crystal; space group; system; functional; result; expt.
TiCoIrAl; P4222; -; r2SCAN; "density 10.02 g/cm³; mean distance to the nearest neighbour 2.579 Å; lattice constant a 5.999 Å; lattice constant c 6.008 Å; mean distance from the Ir site to its 14 nearest neighbours 2.771 Å"; -
Sn₆Pb₅Si₅; P3m1; -; r2SCAN; "density 6.165 g/cm³; mean distance to the nearest neighbour 2.675 Å; lattice constant a 4.444 Å; lattice constant c 29.74 Å; mean distance from the Pb site to its 4 nearest neighbours 2.823 Å"; -
Cd₂SiTe₄; I4̄2m; -; PBEsol; "density 5.436 g/cm³; mean distance to the nearest neighbour 2.609 Å; lattice constant a 6.452 Å; lattice constant c 11.20 Å; mean distance from the Cd site to its 4 nearest neighbours 2.816 Å"; -
K₂Li₂SrP₂; R3̄m; -; r2SCAN; "density 1.946 g/cm³; mean distance to the nearest neighbour 2.873 Å; lattice constant a 4.508 Å; lattice constant c 35.15 Å; mean distance from the K site to its 11 nearest neighbours 3.767 Å"; -
PbB2ZrO6; R-3; -; r2SCAN; "density 5.561 g/cm³; mean distance to the nearest neighbour 1.572 Å; lattice constant a 5.087 Å; lattice constant c 16.63 Å; mean distance from the Zr site to its 6 nearest neighbours 2.095 Å"; -
NaCrTe2; P-3m1; -; PBEsol; "density 5.401 g/cm³; mean distance to the nearest neighbour 2.844 Å; lattice constant a 4.014 Å; lattice constant c 7.276 Å; mean distance from the Te site to its 3 nearest neighbours 2.725 Å"; a = 4.005 Å (powder X-ray diffraction)
Ti₂Nb₄Ni₉; C2/m; -; r2SCAN; "density 8.398 g/cm³; mean distance to the nearest neighbour 2.507 Å; lattice constant a 8.409 Å; lattice constant b 11.07 Å; lattice constant c 5.960 Å; β of the conventional cell 134.8 °"; -
YClAt₂; R3m; -; HSE06+D3; "density 6.160 g/cm³; mean distance to the nearest neighbour 3.063 Å; lattice constant a 4.642 Å; lattice constant c 23.59 Å; mean distance from the Y site to its 3 nearest neighbours 2.680 Å"; -
rock-salt yttrium nitride; -; +0.8% (110) biaxial strain; HSE06; "density 5.820 g/cm³; mean distance to the nearest neighbour 2.444 Å; shortest distance from Y to its first shell of neighbours 2.444 Å; longest distance from Y to its first shell of neighbours 2.458 Å; strain normal to the (110) plane -0.373 %"; unstrained YN (cubic, Fm-3m): density = 5.87 g/cm³
face-centered cubic tantalum; -; -; PBEsol; "density 16.50 g/cm³; mean distance to the nearest neighbour 2.953 Å; lattice constant a 4.176 Å; mean distance from the Ta site to its 12 nearest neighbours 2.953 Å"; Ta (Im-3m): density = 16600 kg/m³ (at STP)
Rb₄TaNb₃N₈; P4̄; -; r2SCAN; "density 4.835 g/cm³; mean distance to the nearest neighbour 2.219 Å; lattice constant a 6.013 Å; lattice constant c 8.679 Å; mean distance from the Rb site to its 4 nearest neighbours 3.074 Å"; -
VTi₂S₂Se₄; P3m1; -; r2SCAN+D3(BJ); "density 4.608 g/cm³; mean distance to the nearest neighbour 2.499 Å; lattice constant a 3.383 Å; lattice constant c 19.15 Å; mean distance from the V site to its 6 nearest neighbours 2.420 Å"; -
Ag₂InGaSe₄; I4̄; -; PBEsol; "density 5.547 g/cm³; mean distance to the nearest neighbour 2.470 Å; lattice constant a 5.730 Å; lattice constant c 13.06 Å; mean distance from the Ag site to its 3 nearest neighbours 2.549 Å"; -
LiSeO₂F; P2₁/m; -; HSE06; "density 3.113 g/cm³; mean distance to the nearest neighbour 1.742 Å; lattice constant a 3.787 Å; lattice constant b 5.908 Å; lattice constant c 6.767 Å; β of the conventional cell 105.3 °"; -
Ni2CoCuSn4; P-3m1; -; r2SCAN; "density 8.584 g/cm³; mean distance to the nearest neighbour 2.546 Å; lattice constant a 3.988 Å; lattice constant c 10.04 Å; mean distance from the Co site to its 8 nearest neighbours 2.574 Å"; -
LaRuCoSi₂; I4̄m2; -; PBEsol; "density 7.155 g/cm³; mean distance to the nearest neighbour 2.499 Å; lattice constant a 4.057 Å; lattice constant c 10.02 Å; mean distance from the Co site to its 4 nearest neighbours 2.331 Å"; -
MgAu4P2; P42/mnm; -; r2SCAN; "density 11.08 g/cm³; mean distance to the nearest neighbour 2.398 Å; lattice constant a 8.044 Å; lattice constant c 4.049 Å; mean distance from the Au site to its 9 nearest neighbours 2.923 Å"; -
carbon dioxide-III; -; -; HSE06+D3; "density 1.606 g/cm³; mean distance to the nearest neighbour 1.162 Å; lattice constant a 5.583 Å; lattice constant b 4.968 Å; lattice constant c 6.561 Å; mean distance from the O site to its first shell of neighbours 1.162 Å"; CO2 (solid, Pa-3): density = 1.53 g/cm³
SrScO₃; Pm3̄m; -; r2SCAN; "density 4.354 g/cm³; mean distance to the nearest neighbour 2.219 Å; lattice constant a 4.099 Å; mean distance from the Sc site to its 6 nearest neighbours 2.050 Å"; -
ScInGaNiO₆; R3; -; r2SCAN; "density 5.947 g/cm³; mean distance to the nearest neighbour 1.979 Å; lattice constant a 5.155 Å; lattice constant c 13.98 Å; mean distance from the Ni site to its 6 nearest neighbours 1.974 Å"; -
BaCuSO₆; P312; -; r2SCAN; "density 4.722 g/cm³; mean distance to the nearest neighbour 1.796 Å; lattice constant a 4.849 Å; lattice constant c 5.680 Å; mean distance from the S site to its 6 nearest neighbours 1.655 Å"; -
LuRuZn4; F-43m; -; r2SCAN; "density 9.985 g/cm³; mean distance to the nearest neighbour 2.636 Å; lattice constant a 7.098 Å; mean distance from the Lu site to its 16 nearest neighbours 2.978 Å"; -
LaZrPt₂Ge₂; P3̄m1; -; r2SCAN; "density 10.51 g/cm³; mean distance to the nearest neighbour 2.711 Å; lattice constant a 4.369 Å; lattice constant c 7.319 Å; mean distance from the Pt site to its 7 nearest neighbours 2.744 Å"; -
MgPd₄Pt₄; I4/mmm; -; r2SCAN; "density 15.00 g/cm³; mean distance to the nearest neighbour 2.734 Å; lattice constant a 8.283 Å; lattice constant c 3.971 Å; mean distance from the Pt site to its 12 nearest neighbours 2.773 Å"; -